- InMn3C (space group R-3m, rhombohedral): DFT-PBE density 7.95 g/cm³, energy above competing phases 97 meV/atom, cohesive energy 4.34 eV/atom, states at Fermi level 0.80 per eV per atom
- TiMn3O6 (space group R3, rhombohedral): r²SCAN+U density 4.84 g/cm³
- RbCuCl3 (space group P21/c): r²SCAN+rVV10 volume 25.0 Å³ per atom [observed: RbCuCl3 (Pbcn): volume = 25.63 Å³/atom (diffraction)]
- Ta3O7F (space group Cmm2, orthorhombic): DFT-PBEsol formation energy -2.95 eV per atom
- Ru5Ce2B4 (space group Fmmm, orthorhombic), non-spin-polarized: DFT-r2SCAN density 9.08 g/cm³, cohesive energy 6.37 eV/atom, states at Fermi level 0.674 per eV per atom
- FeNiB2 (space group Pmmn): DFT-r2SCAN largest atomic moment 1.82 μB, magnetisation 0.67 T, size of the spin polarisation at Fermi level 33 %, lead of parallel spins over the best other order 6 meV per magnetic atom
- Mg2Na3SbO6 (space group C2/m, monoclinic): DFT-HSE06 computed band gap 5.14 eV
- RbPaSe3 (space group Pm-3m): DFT-r2SCAN net magnetic moment 0.00 μB per atom